At the hybrid DFT (HSE06) level, AlSnS2 (R-3m) shows a density of states within about 0.4 eV of the Fermi level of 0.144 states/eV per atom. In the lab, FeAl (Pm-3m) shows an ordered moment of 0 μB (for Fe). At the r²SCAN+rVV10 level, FeAl (Pm-3m) shows a density of states within about 0.4 eV of the Fermi level of 1.025 states/eV per atom, a spin polarisation near the Fermi level of -78.77 % and a largest spin moment on one atom of 0.814 μB. At the DFT (PBEsol) level, neutral interstitial carbon (C_i) in A15 Mo3Ge (32-atom cell) shows a density of states within about 0.4 eV of the Fermi level of 0.526 states/eV per atom. At the hybrid DFT (HSE06) level, La5Ag2Sn (I4/mcm) shows a density of states within about 0.4 eV of the Fermi level of 0.978 states/eV per atom. At the rev-vdW-DF2 level, a neutral zinc vacancy defect (Vac_Zn) (site 1 of 4) in IrCoZn6 (Pmm2) (32-atom cell) shows a density of states within about 0.4 eV of the Fermi level of 0.439 states/eV per atom. According to DFT-LDA, Sn3S2SeTe3 (R3) has a density of states within about 0.4 eV of the Fermi level of 0.347 states/eV per atom. At the DFT (PBEsol) level, MnFe3Ni4 (P2/m) shows a density of states within about 0.4 eV of the Fermi level of 1.059 states/eV per atom, a spin polarisation near the Fermi level of 7.47 % and a largest spin moment on one atom of 2.540 μB. At the DFT (r2SCAN) level, a neutral Ni-on-Mg antisite in MgNi9Sb2 (P4/mmm) (48-atom cell) shows a density of states within about 0.4 eV of the Fermi level of 0.661 states/eV per atom, a spin polarisation near the Fermi level of -27.32 %, a net spin moment of the cell of 5.451 μB and a largest spin moment on one atom of 0.864 μB.